Crystal & Symmetry & System & Functional & Calculated electronic band gap [eV] & experiment \\
\hline
LiMgH3 & R3c & - & QSGW & 7.70 & - \\
thallium oxychloride & Pmmn & - & an optimally tuned hybrid with spin-orbit coupling & 2.66 & - \\
YPO4 & I-42m & - & HSE & 6.75 & YPO4 (I41/amd): optical gap 8.55 eV (powder, 7 K, exciton peak in VUV luminescence excitation spectrum) \\
Cu3SbS4 & P-43m & - & HSE & 1.65 & Cu3SbS4 (famatinite, I-42m): band gap 0.74 eV (298 K) \\
gamma-GaSe & R3m & start: r²SCAN & GW (G₀W₀@r²SCAN) & 2.10 & band gap 2.0 eV \\
TlBaI3 & Pnma & - & r²SCAN+rVV10 & 3.00 & - \\
α-mercuric chromate & - & - & r²SCAN+rVV10 & 1.80 & - \\
Li3Al3SiCl16 & P-43n & - & r²SCAN & 6.41 & - \\